* orthorhombic SmAlO3: LAK average volume per atom 10.7 Å^3/atom; vs experimental value: volume 10.46 Å³/atom (diffraction)
* delafossite CuAlO2 in No. 166: r²SCAN0 computed direct band gap 4.96 eV
* CuSCN in No. 61: LAK computed direct band gap 2.64 eV; vs experimental value: CuSCN (rhombohedral beta-CuSCN, R3m): smallest direct gap 3.84 eV (film, UV-vis absorption)
* Ta4AlC3 in No. 194: r²SCAN+D4 shear modulus (isotropic average) 160 GPa, E_iso 398 GPa, isotropic Poisson's ratio 0.239, elastic constant C11 492 GPa, elastic constant C12 138 GPa, elastic constant C13 145 GPa; vs experimental value: shear modulus 132 GPa, Young's modulus 324 GPa (β, 413 MAX phase), Poisson's ratio 0.23 (β)
* PrFe4P12 in No. 204: vdW-DF-cx (remark: 4f moments left out) magnetization M 0.00 μ_B/atom
* GdMnO3 in No. 62: r²SCAN0 average volume per atom 11.5 Å^3/atom; vs experimental value: volume 11.59 Å³/atom (diffraction)
* KYbSiS4 in No. 4: r²SCAN+D3 average volume per atom 23.8 Å^3/atom; vs experimental value: volume 24.10 Å³/atom (298 K, diffraction)
* OsSe2 in No. 205: revTPSS formation energy from the elements -0.14 eV per atom; vs experimental value: formation enthalpy -136 kJ/mol, or -0.4698 eV/atom (powder, 298 K, torsion effusion decomposition pressures)